Calculated properties

With r2SCAN, we obtain for MgVCl6 (R-3) (remark: without LO-TO splitting) a top zone-centre optical mode of 335 cm^-1.
Calculations on AlNbO4 (Pnc2) (+1.6% uniaxial strain along [100]) with HSE06 (remark: without LO-TO splitting) yield a top zone-centre optical mode of 892 cm^-1.
Calculations on Ru3ZnGa2 (P4/mmm) with HSE06 (remark: without LO-TO splitting) yield a top zone-centre optical mode of 233 cm^-1.
Calculations on Rb2NaGaI4 (P2/m) (in the K2NaGaI4 lattice) with r2SCAN (remark: without LO-TO splitting) yield a top zone-centre optical mode of 134 cm^-1.
With HSE06, we obtain for SnAgSb (P4/nmm) (remark: without LO-TO splitting) a top zone-centre optical mode of 109 cm^-1.
With PBEsol, we obtain for HfV3B8 (P6/mmm) (remark: without LO-TO splitting) a top zone-centre optical mode of 898 cm^-1.
Calculations on K2BaTa2O7 (I4/mmm) (at 16 GPa) with HSE06 (remark: without LO-TO splitting) yield a top zone-centre optical mode of 901 cm^-1.
Calculations on Cs3F2Br (P-3m1) with r2SCAN (remark: without LO-TO splitting) yield a top zone-centre optical mode of 199 cm^-1.
With r2SCAN, we obtain for In3GaAlAs5 (Cm) (remark: without LO-TO splitting) a top zone-centre optical mode of 344 cm^-1.
Calculations on Ca2SnGeP4 (I-4) with PET-MAD-S 1.6 (machine-learned potential) (remark: without LO-TO splitting) yield a top zone-centre optical mode of 381 cm^-1.
With PBEsol, we obtain for YPdRhGe2 (I-4m2) (remark: without LO-TO splitting) a top zone-centre optical mode of 275 cm^-1.
Calculations on CaAu2In (Fm-3m) with r2SCAN (remark: without LO-TO splitting) yield a top zone-centre optical mode of 197 cm^-1.
With vdW-DF2, we obtain for GeBi2SeTe3 (R3m) (remark: without LO-TO splitting) a top zone-centre optical mode of 159 cm^-1.
With MACE-MPA-0 (machine-learned potential), we obtain for Rb2SrCdCl6 (Fm-3m) (remark: without LO-TO splitting) a top zone-centre optical mode of 272 cm^-1.
With SevenNet-l3i5 (machine-learned potential), we obtain for Na3PS3 (R3m) (remark: without LO-TO splitting) a top zone-centre optical mode of 394 cm^-1.
When unstrained SiC (3C (zinc blende), F-43m) is measured, the highest zone-centre phonon is 797.5 cm⁻¹ (292 K, FTIR reflectance). With r2SCAN, we obtain for 27R-SiC (R3m) (-3% [1-100] uniaxial strain) (remark: without LO-TO splitting) a top zone-centre optical mode of 976 cm^-1.